Computed values

Formula; Space group; Case; experiment; Functional; Remark; Result
trigonal Al2Ga2N3P; P3m1, trigonal; -; -; SevenNet-l3i5 (machine-learned potential); without LO-TO splitting; ω_max(Γ) 721 cm⁻¹
D019 Ni3Sn; -; under uniaxial strain of +1.2% in the [1-100] direction; unstrained Ni3Sn (P63/mmc): band gap = 0 eV (metallic, no gap); DFT-LDA; -; calculated bandgap energy 0.0 eV
GeSi3; R-3; -; -; r2SCAN meta-GGA; doubtful: the average over energy may be far from the value at the Fermi level itself, and can even change the other way; DOS near EF (about ±0.2 eV) 0.064 states/eV per atom
hexagonal S5SeZn6; P-62m, hexagonal; -; -; HSE06 hybrid DFT; -; ΔEf -0.6 eV/atom
Sc3AlN4; Amm2; -; -; r2SCAN meta-GGA; -; maximum zone-centre phonon frequency ω_max of the modelled cell 726.5 cm⁻¹
cubic SnS2 (stannic sulfide); Fd-3m, cubic; -; SnS2 (berndtite, P-3m1): bulk modulus = 29 GPa (single crystal, linear P-V fit to 5 GPa, static compression); PET-OMAD-S (machine-learned potential); -; bulk elastic modulus 41 GPa
cubic F6RbTc; Fm-3m, cubic; +3% biaxial strain parallel to (110); -; HSE06 hybrid DFT; doubtful; calculated direct gap Eg,dir 2.157 eV
Mg6Ti2NbPb3; C2/m; -; -; HISS; -; "DOS near EF (about ±0.4 eV) 0.333 states/eV per atom; mixing energy relative to Mg2TiPb and Mg2NbPb in the P4/mmm structure -1.260 meV/atom"
monoclinic Ag2CoNi3; P2/m, monoclinic; at the lattice parameters of CoNi3Cu2; -; EAM (force field); -; lowest Γ-point phonon frequency excluding acoustic modes (imaginary reported as negative) 79.62 cm⁻¹
rhombohedral Bi6O12W; R-3, rhombohedral; -; -; DFT (PBEsol); -; volume 15 Å^3/atom
SrScIn; P4/nmm; -; -; vdW-DF-cx; doubtful: it includes the strain energy of another functional's geometry; ΔEf -0.3 eV/atom
Ga2TeSSe; Cc; -; -; DFT (PBEsol); -; bulk elastic modulus 23 GPa
Ti4WNi3; P4/mmm; -; -; HSE06 hybrid DFT; -; ΔEf -0.2 eV/atom
Hf4PtPd; P4/mmm; -; -; rev-vdW-DF2; -; volume 19 Å^3/atom
monoclinic LaLiSe4Sr2; P2/m, monoclinic; -; -; r2SCAN meta-GGA; without LO-TO splitting; ω_max(Γ) 204 cm⁻¹
SnHgSe2; R3m; -; -; TASK; -; calculated direct gap Eg,dir 0.768 eV
rhombohedral ordered Cd0.75Hg0.25S0.5Se0.5; R3m, rhombohedral; -; -; DFT (PBEsol); -; bulk elastic modulus 56 GPa
monoclinic CP2Rb2; C2/m, monoclinic; -; -; optB86b-vdW; doubtful; effective mass of electrons 1.27 mₑ
wurtzite indium mononitride; P63mc, hexagonal; [1-100]–[0001] shear strain: +4.5%; unstrained InN (wurtzite, P63mc): hole mobility = 30 cm²/(V s) (300 K); PBEsol on HSE06 bands+SOC; -; one-third of the trace of the hole mobility tensor at 300 K 114.5 cm² V⁻¹ s⁻¹
Hf2ZrRh; P4/mmm; -; -; HSE06 hybrid DFT; -; "elastic stiffness c13 90.17 GPa; elastic stiffness c33 179.9 GPa; elastic stiffness c44 72.66 GPa; Hill-averaged Poisson ratio 0.306; longitudinal wave velocity of the polycrystalline aggregate 4.248 km s⁻¹; transverse sound velocity vt of the polycrystalline aggregate 2.244 km s⁻¹"
SrMgO2; P4/nmm; -; -; r2SCAN+rVV10; -; ΔEf -2.9 eV/atom
rhombohedral AgCs3K2Sb2; R-3m, rhombohedral; -1.5% biaxial strain parallel to (0001); -; DFT-LDA; -; volume 37 Å^3/atom
tetragonal ordered AuAl0.5Ga0.5S2; I-4, tetragonal; -; -; PET-OMAD-S (machine-learned potential); without LO-TO splitting; ω_max(Γ) 415 cm⁻¹
orthorhombic ordered Cd0.5Zn0.5S0.5Se0.5; Pmm2, orthorhombic; (001) biaxial strain, ε∥ = +2.4%, ε⊥ = 0; Cd0.5Zn0.5S0.5Se0.5 (wurtzite, P63mc): band gap = 2.43 eV (film, 300 K, optical transmission); r2SCAN meta-GGA; -; calculated bandgap energy 1.3 eV